Computed values

DFT (PBEsol) gives Ni3TaSi5 in Imm2 a mean density of states in a window of roughly ±0.2 eV centred on EF of 0.465 states/eV per atom.
DFT (PBEsol) gives Sr4Ga2Ge2BiAs in Pm (on the lattice of Sr4Al2Ge2BiAs) a mean density of states in a window of roughly ±0.2 eV centred on EF of 0.273 states/eV per atom.
rMGGAC predicts that Al3NiPt2 in R3m has a mean density of states in a window of roughly ±0.2 eV centred on EF of 0.492 states/eV per atom.
DFT (PBEsol) gives NiPSiO in Pmc21 a mean density of states in a window of roughly ±0.2 eV centred on EF of 0.329 states/eV per atom.
v2-sregTM predicts that Co7Al in Fm-3m (+1.6% biaxial strain in the (001) plane, other dimensions held) has a mean density of states in a window of roughly ±0.2 eV centred on EF of 0.708 states/eV per atom, a spin polarization near the Fermi level of -42.68 % and a maximum local spin moment of 1.680 μ_B.
r2SCAN meta-GGA gives MoVS2Se2 in P-6m2 a mean density of states in a window of roughly ±0.2 eV centred on EF of 0.270 states/eV per atom, a spin polarization near the Fermi level of -39.21 % and a maximum local spin moment of 0.996 μ_B.
r2SCAN meta-GGA predicts that Sc2CoRh3Sn2 in Fmmm (+3% uniaxial strain along [100], other dimensions held) has a mean density of states in a window of roughly ±0.2 eV centred on EF of 0.520 states/eV per atom and a uniaxial stress σ (positive in tension) of 6.069 GPa.
HSE06 hybrid DFT predicts that TaHf2Ge6 in C222 has a mean density of states in a window of roughly ±0.2 eV centred on EF of 0.238 states/eV per atom.
MGGAC predicts that Sn3Ge2Si3 in P3m1 (at 3 GPa) has a mean density of states in a window of roughly ±0.2 eV centred on EF of 0.129 states/eV per atom.
DFT (PBEsol) predicts that SnAlV4 in I422 has a mean density of states in a window of roughly ±0.2 eV centred on EF of 1.025 states/eV per atom, a G_VRH of 30.93 GPa, a VRH-averaged elastic modulus E of 86.53 GPa, a c11 of 179.2 GPa, a c12 of 139.7 GPa and a c13 of 90.89 GPa.
LAK predicts that WMoS6 in P4mm has a mean density of states in a window of roughly ±0.2 eV centred on EF of 0.207 states/eV per atom.
DFT (PBEsol) predicts that AgRb2F5 in P4/mmm has a mean density of states in a window of roughly ±0.2 eV centred on EF of 0.659 states/eV per atom.
rev-vdW-DF2 gives Ba4Se3 in R-3m a mean density of states in a window of roughly ±0.2 eV centred on EF of 0.416 states/eV per atom, a G_VRH of 12.20 GPa, a VRH-averaged elastic modulus E of 31.74 GPa, a ν_VRH of 0.300, a longitudinal wave speed cL in a polycrystal of 3.108 km/s and a transverse acoustic velocity vT in polycrystalline form of 1.660 km/s.
PBEsol+SOC predicts that AsTe in Fm-3m (+1% uniaxial strain along [001], other dimensions held) has a mean density of states in a window of roughly ±0.2 eV centred on EF of 0.511 states/eV per atom, an avg. Fermi velocity vF of 15.00 10⁵ m/s, an E_strained − E_unstrained of 1.113 meV/atom and a uniaxial stress σ (positive in tension) of 1.435 GPa.
DFT (PBEsol) predicts that AgCuPt6Fe2 in Cm has a mean density of states in a window of roughly ±0.2 eV centred on EF of 0.746 states/eV per atom, a spin polarization near the Fermi level of -34.97 % and a maximum local spin moment of 3.033 μ_B.
v2-sregTM predicts that Hf2VS2Se4 in P-3m1 has a mean density of states in a window of roughly ±0.2 eV centred on EF of 0.240 states/eV per atom, a spin polarization near the Fermi level of 79.39 % and a maximum local spin moment of 1.275 μ_B.
DFT (PBEsol) gives Al2Mo2Ti in P4/mbm (-1.2% biaxial strain in the (110) plane) a mean density of states in a window of roughly ±0.2 eV centred on EF of 0.389 states/eV per atom, an E_strained − E_unstrained of 5.168 meV/atom and a mean in-plane stress σ∥ (positive = tensile) of -4.603 GPa.
N12 predicts that CsCl-type cobalt monosilicide in Pm-3m (+1.6% uniaxial strain along [001]) has a mean density of states in a window of roughly ±0.2 eV centred on EF of 0.871 states/eV per atom, an avg. Fermi velocity vF of 2.724 10⁵ m/s, a spin polarization near the Fermi level of -48.70 %, a maximum local spin moment of 0.454 μ_B, an E_strained − E_unstrained of -1.423 meV/atom and a uniaxial stress σ (positive in tension) of -1.129 GPa.
r2SCAN meta-GGA gives iron monosulfide in P63/mmc a mean density of states in a window of roughly ±0.2 eV centred on EF of 0.830 states/eV per atom and an avg. Fermi velocity vF of 2.719 10⁵ m/s.
Measurements on unstrained Ni0.5Pt0.5 (alloy, Fm-3m) find an ordered moment of 0.28 μB (for Ni, magnetic diffuse neutron scattering). r2SCAN meta-GGA gives PtNi in Amm2 (+1% uniaxial strain along [001]) a mean density of states in a window of roughly ±0.2 eV centred on EF of 1.054 states/eV per atom, a spin polarization near the Fermi level of -71.38 %, a maximum local spin moment of 0.976 μ_B, an E_strained − E_unstrained of 0.451 meV/atom and a uniaxial stress σ (positive in tension) of 1.471 GPa.
r2SCAN meta-GGA gives Ga2CuPt4La in C2/m (-0.75% biaxial strain in the (001) plane) a mean density of states in a window of roughly ±0.2 eV centred on EF of 0.383 states/eV per atom, an E_strained − E_unstrained of 1.670 meV/atom and a mean in-plane stress σ∥ (positive = tensile) of -2.015 GPa.
DFT-LDA predicts that Bi2HgHf6 in P-62m (on the lattice of Hf6ZnBi2) has a mean density of states in a window of roughly ±0.2 eV centred on EF of 0.549 states/eV per atom.
optB88-vdW predicts that AuGe4 in Ccce (remark: doubtful: the k-mesh, or the interpolation on it, may be too coarse) has a mean density of states in a window of roughly ±0.2 eV centred on EF of 0.437 states/eV per atom.
HISS predicts that NiCrY2Ge4 in Amm2 (remark: not the ground state; doubtful: it relaxed to a cell whose proportions differ from the given one's by over 8%) has a mean density of states in a window of roughly ±0.2 eV centred on EF of 0.219 states/eV per atom, a spin polarization near the Fermi level of 17.89 % and a maximum local spin moment of 3.815 μ_B.
HSE06 hybrid DFT predicts that NiCaSi2 in P63/mmc (+2% uniaxial strain along [0001]) has a mean density of states in a window of roughly ±0.2 eV centred on EF of 0.248 states/eV per atom, an E_strained − E_unstrained of 1.879 meV/atom and a uniaxial stress σ (positive in tension) of 1.969 GPa.
HSE06 hybrid DFT predicts that BaSrScTiO6 in F-43m has a mean density of states in a window of roughly ±0.2 eV centred on EF of 0.451 states/eV per atom.
DFT (PBEsol) gives TiAu2 in I4/mmm a mean density of states in a window of roughly ±0.2 eV centred on EF of 0.618 states/eV per atom, an avg. Fermi velocity vF of 2.044 10⁵ m/s, a spin polarization near the Fermi level of 30.73 % and a maximum local spin moment of 0.227 μ_B.
In the lab, unstrained GaFe3 (Fm-3m) shows an ordered moment of 1.7 μB (for Fe). DFT-LDA predicts that L12 GaFe3 (+1.5% uniaxial strain along [111], other dimensions held) has a mean density of states in a window of roughly ±0.2 eV centred on EF of 0.721 states/eV per atom, an avg. Fermi velocity vF of 2.574 10⁵ m/s, a spin polarization near the Fermi level of 6.80 %, a maximum local spin moment of 2.214 μ_B, an E_strained − E_unstrained of 2.868 meV/atom and a uniaxial stress σ (positive in tension) of 5.557 GPa.
r2SCAN meta-GGA predicts that CuEuSCl in P4/nmm has a mean density of states in a window of roughly ±0.2 eV centred on EF of 1.442 states/eV per atom, a spin polarization near the Fermi level of 99.06 % and a maximum local spin moment of 6.549 μ_B.
DFT-LDA gives Hf6Ta in I4/mmm (remark: doubtful) a mean density of states in a window of roughly ±0.2 eV centred on EF of 1.569 states/eV per atom.
HSE06 hybrid DFT gives Ni2Fe2Mn3 in Imm2 a mean density of states in a window of roughly ±0.2 eV centred on EF of 0.280 states/eV per atom, a spin polarization near the Fermi level of -26.12 % and a maximum local spin moment of 3.753 μ_B.
DFT-LDA predicts that GaNi2BiO6 in R3 has a mean density of states in a window of roughly ±0.2 eV centred on EF of 0.405 states/eV per atom, a spin polarization near the Fermi level of -28.59 % and a maximum local spin moment of 0.958 μ_B.